AlB2N3 [Imm2], at 4 GPa by PET-OMAD-S (machine-learned potential) => atomic volume 7.2 Å³ per atom
NaCl-type TlBr by r²SCAN => atomic volume 37.3 Å³ per atom [experiment: TlBr (Pm-3m): volume = 31.52 Å³/atom (diffraction)]
trigonal SrCa2Se3 [#164] by GGA-PBEsol (remark: doubtful: it relaxed to a cell whose proportions differ from the given one's by over 8%) => atomic volume 26.7 Å³ per atom
D0a NbNi3, -2% uniaxial strain along [010] by r2SCAN+rVV10 => atomic volume 11.8 Å³ per atom [experiment: unstrained NbNi3 (Pmmn): volume = 12.32 Å³/atom (diffraction)]
rhombohedral BeZnTe2 [#160] by r²SCAN => atomic volume 25.6 Å³ per atom
tetragonal InGa2N3 [#119], -1.5% uniaxial strain along [001] by GGA-PBEsol => atomic volume 12.6 Å³ per atom
K3Bi3Te2SSe3 [Cm] by r²SCAN => atomic volume 32.2 Å³ per atom
monoclinic SrW2O6 [#12], -1.5% biaxial strain in the (001) plane by GGA-PBEsol => atomic volume 13.6 Å³ per atom